DFT results

## L11 CoPt (R-3m, No. 166), compare: mixture
LDA results
volume in LDA: 12.74 Å³ per atom
formation energy in LDA: 0.011 eV per atom
largest moment on an atom in LDA: 1.81 μB
experiment: CoPt (P4/mmm): volume 13.34 Å³/atom (diffraction), formation enthalpy -25 kJ/mol (thermochemical compilation)

## KMoO3 (Pm-3m), compare: mixture
LDA results
volume in LDA: 11.61 Å³ per atom
formation energy in LDA: -2.433 eV per atom
largest moment on an atom in LDA: 0.00 μB

## Al1 P1 (P4₂/mnm, No. 136), compare: structure
LDA results
volume in LDA: 21.00 Å³ per atom
formation energy in LDA: -0.529 eV per atom
experiment: Al1 P1 (F-43m): formation enthalpy -166.5 kJ/mol (single crystal, 298 K)

## Be1 Ga2 O4 (P2₁/m, No. 11), compare: mixture
LDA results
volume in LDA: 10.91 Å³ per atom
formation energy in LDA: -2.371 eV per atom

## Hf1 O2 (Pbcn, No. 60), compare: structure
LDA results
volume in LDA: 11.82 Å³ per atom
formation energy in LDA: -3.811 eV per atom
experiment: Hf1 O2 (P21/c): volume 11.53 Å³/atom (diffraction); Hf1 O2 (phase not stated): formation enthalpy -273.6 kcal/mol (298.15 K, combustion calorimetry)

## In1 O4 W1 (Pnma, No. 62), compare: mixture
LDA results
volume in LDA: 13.69 Å³ per atom
formation energy in LDA: -2.082 eV per atom

## Dy6 Hf1 Mg1 S14 Sc2 (P2/m, No. 10), compare: mixture
LDA results
remark: 4f levels left out
volume in LDA: 19.86 Å³ per atom
formation energy in LDA: -2.056 eV per atom

## Ba1 Li2 O8 W2 (C2/c, No. 15), compare: mixture
LDA results
volume in LDA: 15.25 Å³ per atom
formation energy in LDA: -2.649 eV per atom

## Ag4 Sb2 Sr1 (R-3m, No. 166), compare: mixture
LDA results
volume in LDA: 21.58 Å³ per atom
formation energy in LDA: -0.319 eV per atom
experiment: volume 23.19 Å³/atom (295 K, diffraction)

## Ir1 Os2 Te6 (Pnma, No. 62), compare: mixture
LDA results
volume in LDA: 22.97 Å³ per atom
formation energy in LDA: -0.149 eV per atom

## Ti7Ge2N10 (P-3m1), compare: mixture
LDA results
volume in LDA: 9.76 Å³ per atom
formation energy in LDA: -1.642 eV per atom

## Cd1 Lu1 Tl5 Zr1 (P4/mmm, No. 123), compare: mixture
LDA results
volume in LDA: 22.67 Å³ per atom
formation energy in LDA: -0.166 eV per atom

## Ni5 O4 S1 (P6₃/mmc, No. 194), compare: mixture
LDA results
volume in LDA: 9.07 Å³ per atom
formation energy in LDA: -0.663 eV per atom
largest moment on an atom in LDA: 1.12 μB

## Ba8 Fe7 Ga1 O28 Si4 (P2, No. 3), compare: mixture
LDA results
volume in LDA: 14.85 Å³ per atom
formation energy in LDA: -2.550 eV per atom
largest moment on an atom in LDA: 3.13 μB

## Li2 Ni1 Si1 (F-43m, No. 216), compare: mixture
LDA results
volume in LDA: 10.77 Å³ per atom
formation energy in LDA: -0.435 eV per atom

## Al1 Hf7 N8 (P3m1, No. 156), compare: mixture
LDA results
volume in LDA: 11.14 Å³ per atom
formation energy in LDA: -1.969 eV per atom